First-principles data

Task: estimate the WC result for palmierite-type strontium orthovanadate (remark: doubtful: it includes the strain energy of another functional's geometry).
Answer: formation energy from the elements -3.14 eV/atom

Q: What does HSE06+D3(BJ) give for trigonal Ga6Al2Se5S3 (No. 156)?
A: The theoretical largest Eg near the Fermi energy is 1.782 eV and the theoretical E_LUMO − E_HOMO is 1.782 eV.

Q: What does r2SCAN+SOC give for a (100)-oriented tetragonal LuCuAs2 surface (No. 129) (slab thickness = 7.6 Å) (remark: doubtful: it includes the strain energy of another functional's geometry)?
A: The surface energy per unit area is 1.19 J m-2.

Q: What does HSE06 give for cubic Cs2RbCrF6 (No. 225)?
A: The density ρ is 4.344 g/cc, the average nearest-neighbor distance is 2.272 angstrom, the a-axis lattice constant is 9.248 angstrom, the average distance from Rb to its 6 nearest neighbors is 2.705 angstrom and the average distance from Cs to its 6 nearest neighbors is 3.293 angstrom.

Task: estimate the SevenNet-l3i5 (machine-learned potential) result for tetragonal EuCo2Si2 (No. 139).
Answer: bulk modulus B 118 GPa

Q: What does TM give for rhombohedral BaPbZr2O6 (No. 146)?
A: The average electron effective mass is 1.29 mₑ.

Task: estimate the PBEsol result for a (10-11)-oriented trigonal CaZn2Sb2 surface (No. 164) (slab thickness = 13.6 Å).
Answer: theoretical energy gap 0.23 eV
Experiment gives bulk CaZn2Sb2 (P-3m1) a band gap of 0.26 eV (polycrystal, thermal gap from the Seebeck maximum).

Task: estimate the LDA result for a (11-20)-oriented trigonal Al2AsSb surface (No. 156) (slab thickness = 6.3 Å).
Answer: EA 4.68 eV

Q: What does r2SCAN give for a (11-20)-oriented trigonal KLiMnCl6 surface (No. 149) (slab thickness = 6.2 Å)?
A: The valence band maximum below the vacuum level is 7.51 eV.

Q: What does HSE06 give for SrRu2SiP (I4mm)?
A: The density of electronic states g(E) within roughly 0.2 eV on either side of the Fermi level is 0.359 states/eV per atom.

Q: What does r2SCAN give for Cl_Se (site 2 of 9) in a sheet of HfSn4SSe9 (1 out of 18) (remark: doubtful)?
A: The total magnetic moment per cell is 0.333 Bohr magnetons and the maximum site-projected spin moment is 0.025 Bohr magnetons.

Q: What does r2SCAN give for the (10-10) surface of Sc3Zn4Si2 (P-62m) (11.1 Å film)?
A: The theoretical energy gap is 0.00 eV.